Calculated properties

| Crystal | Space group | System | experimental value | Theory | Remark | Result |
|---|---|---|---|---|---|---|
| NiAg$_3$ | P4/mmm | under uniaxial strain of -0.5% in the [110] direction | - | MACE-MPA-0 (machine-learned potential) | - | strain energy per atom 0.075 meV atom⁻¹; σ (uniaxial, tension positive) -0.285 GPa |
| GeSi$_2$O$_6$ | C2 | under uniaxial strain of +2.4% in the [001] direction | - | PBE | doubtful | hole effective mass (harmonic mean over directions) 3.943 m_e |
| ordered ZnS$_{0.5}$Te$_{0.5}$ | P3m1 | -2.25% (11$\bar{2}$0) biaxial strain | - | PBE+D3(BJ) | - | strain energy per atom 8.245 meV atom⁻¹; average of the two in-plane principal stresses (tension taken as positive) -2.379 GPa |
| 2H-WSe$_2$ | P6$_3$/mmc | -3.6% (0001) biaxial strain | unstrained WSe2 (P63/mmc): volume = 20.15 Å³/atom (diffraction) | GFN1-xTB (tight binding) | - | atomic volume 17.7 Å^3/atom |
| Ta$_3$VSe$_{10}$ | Amm2 | - | - | SCAN | doubtful: it includes the strain energy of another functional's geometry | ΔH$_f$ -0.38 eV/atom |
| BeMg | P-6m2 | at 8 GPa | - | LDA | - | computed bandgap 0.00 eV |
| ZrSnGeSi$_3$N$_8$ | R3m | - | - | PBEsol | - | hole effective mass (harmonic mean over directions) 0.530 m_e |
| L12 PtNi$_3$ | Pm$\bar{3}$m | - | - | PBEsol | - | atomic volume 11.7 Å^3/atom |
| CuInGeSe$_4$ | I$\bar{4}$ | -2% (001) biaxial strain | - | r2SCAN | - | computed smallest direct gap 0.969 eV |
| Na$_2$BaNBr | P4/mmm | - | - | PBEsol | - | minimum optical phonon frequency ω$_{min}$ at the Γ point (imaginary modes negative) 38.01 cm⁻¹ |
| FeS | P4/nmm | - | volume = 16.98 Å³/atom (diffraction) | rev-vdW-DF2 | - | atomic volume 15.8 Å^3/atom |
| ScAl3O6 | R3 | +3.6% uniaxial strain along [0001] | - | HSE03 | - | computed bandgap 6.90 eV |
| Y$_2$Re$_2$AlSb | Amm2 | - | - | r2SCAN | - | ΔH$_f$ -0.33 eV/atom |
| high quartz (SiO$_2$) | - | under uniaxial strain of +2% in the [0001] direction | SiO2 (amorphous): electron mass = 0.5 m_e (film, tunnelling effective mass, thermally grown thin oxide, Fowler-Nordheim tunnelling) | PBEsol | - | electron effective mass 0.52 m_e |
| rock-salt BaSe | Fm-3m | at 1.5 GPa | BaSe (NaCl structure, Fm-3m) at ambient pressure: smallest direct gap = 3.66 eV (2 K, at X) | GW (G0W0@PBE) | - | computed smallest direct gap 3.116 eV |
| gamma-CuTi-type ZrAg | - | - | a = 3.468, c = 6.603 Å (diffraction) | PBEsol | - | lattice parameter a 3.445 angstrom; c-axis lattice parameter 6.529 angstrom; D$_{calc}$ 8.534 g/cm^3; average nearest-neighbor distance ⟨d$_{NN}$⟩ 2.877 angstrom |